Formula	Space group	System	measured	Theory	Remark	Result
Pt2Si	I4/mmm, No. 139	at 8 GPa	-	DFT (PBEsol)	-	basal-plane ρλ 17.08 10⁻¹⁶ Ω m²; ρ × λ parallel to the c axis 6.062 10⁻¹⁶ Ω m²
HP3-SiS2	-	-3% biaxial strain in the (001) plane	-	r2SCAN meta-GGA	-	calculated lowest direct band-gap energy E_dir 3.559 eV
BaHI	P4/nmm, No. 129	-	volume 30.56 Å³/atom (diffraction)	DFT (PBE)	-	volume 29.8 Å^3/atom
BeZn2S3	P3m1, No. 156	-	-	DFT (PBEsol)	-	conduction-band effective mass 0.21 m_0
TaNbGe2	P-6m2	-	-	DFT (PBEsol)	-	stiffness matrix element C44 14.23 GPa; direction-averaged Drude plasma frequency 4.562 eV; in-plane Drude plasma frequency 4.109 eV; ωp ∥ c 5.354 eV; bulk resistivity × MFP, directional mean 11.08 10⁻¹⁶ Ω m²; basal-plane ρλ 13.33 10⁻¹⁶ Ω m²
YScAl2N4	R-3m, No. 166	-	-	PET-OMAD-S (machine-learned potential)	-	lowest q = 0 optical phonon frequency ν_opt (minus sign if imaginary) 107.4 cm-1; lattice thermal conductivity at 300 K, averaged over x, y and z 8.988 W m⁻¹ K⁻¹; κph(300 K) perpendicular to the c axis 10.15 W m⁻¹ K⁻¹; κph ∥ c at 300 K 6.670 W m⁻¹ K⁻¹; average lattice thermal conductivity of the isotopically pure crystal at 300 K 8.989 W m⁻¹ K⁻¹
CaSnF6	Fm-3m, No. 225	-	-	PET-MAD-S 1.6 (machine-learned potential)	-	formation energy per atom -3.32 eV atom⁻¹
Zr2CP	P-3m1, No. 164	-	-	PET-OMat-S (machine-learned potential)	-	stiffness matrix element C44 94.35 GPa; Poisson's ratio (Voigt–Reuss–Hill average) 0.279; longitudinal sound velocity vl (polycrystalline) 6.749 km s⁻¹; polycrystalline transverse sound velocity 3.736 km s⁻¹; elastic-constant Debye temperature TD 495.3 K
NiOs3Al4	Im-3m	-	-	DFT (PBEsol)	-	volume 13.1 Å^3/atom
antifluorite Na2Te	-	+0.8% uniaxial strain along [110]	-	PBEsol on HSE06 bands + spin-orbit coupling	-	orientation-averaged electron mobility at 300 K 128.8 cm² V⁻¹ s⁻¹; electron mobility parallel to the applied stress at 300 K 128.8 cm² V⁻¹ s⁻¹; mean transverse electron mobility (⊥ to the loading axis, 300 K) 128.9 cm² V⁻¹ s⁻¹
body-centered tetragonal In	-	-2.4% uniaxial strain along [100]	unstrained In (I4/mmm): plasma energy 10.9 eV (unrestricted Drude plus two-Lorentz fit)	PBE+D3	-	DOS within ~0.2 eV of EF 0.447 states/eV per atom; ⟨vF⟩ 14.59 10⁵ m/s; direction-averaged Drude plasma frequency 10.45 eV; bulk resistivity × MFP, directional mean 7.260 10⁻¹⁶ Ω m²
rock-salt NaBr	Fm-3m	+2% uniaxial strain along [001], other dimensions held	unstrained NaBr (rock-salt, Fm-3m): band gap 7.5 eV (approximate)	r2SCAN+D3(BJ)	-	calculated lowest direct band-gap energy E_dir 5.005 eV
LiScS2	R-3m, No. 166	-	-	HSE06 hybrid DFT	-	calculated bandgap energy 2.44 eV
B2 MgAu	Pm-3m, No. 221	-	-	DFT (PBEsol)	-	ρ(300 K) 5.7 μΩ cm
OsO2	P42/mnm, No. 136	-	a = 4.52, c = 3.2 Å (C4 (rutile) type), density 11.4 g/cm³ (rutile)	DFT (PBEsol)	-	lattice parameter a 4.455 Å; c 3.181 Å; density 11.69 g/cm3; mean nearest-neighbor separation 1.945 Å; minimum first-shell coordination distance d_min of Os 1.945 Å; first-shell Os bond distance (max.) 1.995 Å
ordered Ba0.5Sr0.5Pd2As2	Cmmm, No. 65	-	-	DFT (PBEsol)	doubtful: the cell and its end members may not have kept one structure	alloy formation enthalpy from the I4/mmm parent compounds SrPd2As2 and BaPd2As2 3.196 meV/atom
GaAl2P2As	P3m1	+1% biaxial strain in the (0001) plane	-	PET-MAD-S 1.6 (machine-learned potential)	-	volume 21.6 Å^3/atom
Sc2BC2	I4/mmm	-	-	DFT (PBE)	-	DOS within ~0.2 eV of EF 0.378 states/eV per atom
NaAs3	R-3m, No. 166	-	-	r2SCAN meta-GGA	-	conduction-band effective mass 0.45 m_0
cubic BAs	F-43m, No. 216	+3% biaxial strain in the (001) plane	unstrained BAs (F-43m): volume 13.63 Å³/atom (diffraction)	GFN1-xTB (tight binding)	-	volume 13.6 Å^3/atom
ordered Cs0.5Na0.5F	P4/mmm, No. 123	-	-	DFT (PBEsol)	-	volume 21.6 Å^3/atom
α′-Ag3In	-	-	-	DFT (PBEsol)	-	⟨vF⟩ 12.21 10⁵ m/s; direction-averaged Drude plasma frequency 8.450 eV; bulk resistivity × MFP, directional mean 9.006 10⁻¹⁶ Ω m²
cubic Laves phase LuAl2	Fd-3m	-	-	DFT (PBEsol)	-	total EPC strength λ 0.377; 300 K electron mean free path 6.726 nm
AgAl3	P-3m1, No. 164	-	-	DFT (PBEsol)	-	ρ(300 K) 5.6 μΩ cm
rock-salt BaO	Fm-3m	-	-	r2SCAN meta-GGA	-	volume 21.3 Å^3/atom
AuCuAl2	P3m1, No. 156	-	-	r2SCAN meta-GGA	-	lowest q = 0 optical phonon frequency ν_opt (minus sign if imaginary) 70.55 cm-1
rock-salt ZrN	-	+0.5% uniaxial strain along [110]	ZrN (Fm-3m): plasma energy 8.08 eV (film, Drude-Lorentz fit to a published dielectric function)	vdW-DF-cx	-	DOS within ~0.2 eV of EF 0.328 states/eV per atom; ⟨vF⟩ 10.29 10⁵ m/s; direction-averaged Drude plasma frequency 8.874 eV; bulk resistivity × MFP, directional mean 6.598 10⁻¹⁶ Ω m²
C15 LaPt2	Fd-3m	-	volume 19.43 Å³/atom (diffraction)	SevenNet-0 (machine-learned potential)	-	volume 20.3 Å^3/atom
Pt	Fm-3m	+3% uniaxial strain along [110]	unstrained Pt (Fm-3m): volume 15.08 Å³/atom (diffraction)	DFT-LDA	-	volume 14.7 Å^3/atom
Ga3P2Sb	Imm2, No. 44	-	Ga3P2Sb (alloy, F-43m): band gap 1.65 eV (film)	DFT-LDA	-	calculated bandgap energy 0.58 eV
LaIn3	Pm-3m, No. 221	+3% uniaxial strain along [110]	-	DFT-LDA	doubtful	⟨vF⟩ 6.083 10⁵ m/s
ordered Sc0.25Ga0.25Al0.5N	R3m, No. 160	-	-	PET-MAD-S 1.6 (machine-learned potential)	-	volume 9.3 Å^3/atom